Simulation summary

SnZrS$_4$, isolated sheet, in-plane uniaxial ε = +0.75%, ⊥ shortest lattice translation / HSE06@PBE / calculated min. direct gap: 1.867 eV
AlGa$_2$N$_3$ in Imm2, No. 44 / rSCAN / calculated min. direct gap: 2.976 eV [experimental value: AlGa2N3 (alloy, P63mc): band gap = 4.09 eV (film, photoluminescence peak)]
ordered In$_{0.5}$Al$_{0.5}$N in P3m1, No. 156, +3% strain applied along the [0001] axis / GW (G0W0 from PBEsol) / calculated min. direct gap: 1.408 eV [experimental value: In0.5Al0.5N (alloy, wurtzite, P63mc): optical gap = 2.56 eV (film, sputtered on sapphire, degenerate n-type 10^20-10^21 cm-3, Burstein-Moss shifted)]
cubic copper(I) sulfide / HSEsol / calculated min. direct gap: 0.335 eV [experimental value: Cu2S (γ (chalcocite), P21/c): smallest direct gap = 1.7 eV (film, 300 K, transmission and reflection)]